First-principles data

Calculations on monoclinic In2S2Te (Cc) with SCAN+rVV10 yield an energy of formation of -0.57 eV per atom. With HSE06 hybrid DFT, we obtain for triclinic NiRuWNb (P-1) a density of states within about 0.4 eV of the Fermi level of 0.575 states/eV per atom. Calculations on tetragonal HgCuAgSiTe4 (I-4) with PET-OMat-S (machine-learned potential) yield a bulk modulus of 42 GPa. With r2SCAN meta-GGA, we obtain for rhombohedral Sb3Se2 (R-3m) an energy of formation of -0.11 eV per atom. Calculations on tetragonal InZnRh2 (P4/mmm) (-2% biaxial strain in the (110) plane) with HISS yield a volume of 14.3 Å³ per atom. Calculations on triclinic Ag2BeGeTe3Se (P1) with PET-OMAD-S (machine-learned potential) yield a lowest optical phonon at the zone centre (negative if imaginary) of 28.04 cm⁻¹. With r2SCAN-L, we obtain for hexagonal Hf2TiB6 (P6/mmm) a density of states within about 0.2 eV of the Fermi level of 0.118 states/eV per atom. Calculations on trigonal ordered Ga0.5Al1.5NAs (P3m1) (on the lattice of GaAl3N2P2) with DFT-LDA yield a density of states within about 0.2 eV of the Fermi level of 0.081 states/eV per atom. With r2SCAN meta-GGA, we obtain for monoclinic ordered In0.4Al0.2Ga0.4P0.8As0.2 (Cm) a hole mass (harmonic mean over directions) of 0.346 m_e, a highest zone-centre vibration of the computed cell of 425.2 cm⁻¹ and an energy of mixing from In2Al3P4As and In2Ga3P4As in the Imm2 structure of -0.833 meV/atom. With HSEsol+SOC, we obtain for purple plague (AuAl2) (Fm-3m) (-1.5% biaxial strain in the (111) plane) a lowest optical phonon at the zone centre (negative if imaginary) of 240.5 cm⁻¹. Calculations on rhombohedral ordered In0.6Ga0.4P0.8Sb0.2 (R3m) (+1.6% biaxial strain in the (0001) plane) with r2SCAN meta-GGA yield a lowest optical phonon at the zone centre (negative if imaginary) of 31.22 cm⁻¹. With PET-OMat-S+D3(BJ) (machine-learned potential), we obtain for orthorhombic SiC (Imm2) (+1.5% biaxial strain in the (001) plane) a volume of 11.5 Å³ per atom. Experimentally, unstrained SiC (R3m) has a volume of 10.35 Å³/atom (diffraction). Calculations on In6NP4As (R3) (+2% biaxial strain in the (0001) plane) with DFT (PBEsol) (remark: doubtful: the gap is so narrow that the bands may be crossed or inverted) yield a calculated smallest direct gap of 0.057 eV. With rVV10, we obtain for rhombohedral CSi13 (R3m) a density of states within about 0.4 eV of the Fermi level of 0.051 states/eV per atom. Calculations on rhombohedral ZnSnS2 (R3m) with HSE06 hybrid DFT yield a calculated smallest direct gap of 1.738 eV and a hole mass (harmonic mean over directions) of 0.505 m_e. With r2SCAN+SOC, we obtain for Mg3Cu2Sn (P4/mmm) a volume of 18.0 Å³ per atom. Calculations on orthorhombic La2P (Pnnm) with HSE06 hybrid DFT yield an elastic Debye temperature of 200.7 K. With HSE06 hybrid DFT, we obtain for trigonal AlCo2Ge2 (P-3m1) (+2% biaxial strain in the (0001) plane) a calculated band gap of 0.00 eV. Calculations on cubic NiGe (P2_13) (on the lattice of RhGe) with DFT-LDA (remark: doubtful: the average over energy may be far from the value at the Fermi level itself, and can even change the other way) yield a density of states within about 0.2 eV of the Fermi level of 0.476 states/eV per atom. With r2SCAN meta-GGA, we obtain for hexagonal Al9Ni2Sr (P6/mmm) a resistivity at 300 K of 20.0 μΩ cm. With PET-OMat-S (machine-learned potential), we obtain for orthorhombic Al2Ga2N3Sb (Cmm2) a volume of 14.9 Å³ per atom. With r2SCAN meta-GGA, we obtain for MnPt5 (Cmmm) (-1% biaxial strain in the (010) plane) a net moment of 0.88 μB per atom. Calculations on tetragonal Tl2MgSiTe4 (I-42m) (-1.5% uniaxial strain along [100]) with DFT (PBEsol) yield a calculated band gap of 0.40 eV. Calculations on rhombohedral ordered Mg0.2Zn0.8S0.8Te0.2 (R3m) with PET-MAD-S 1.6+D3(BJ) (machine-learned potential) yield an energy of formation of -1.04 eV per atom.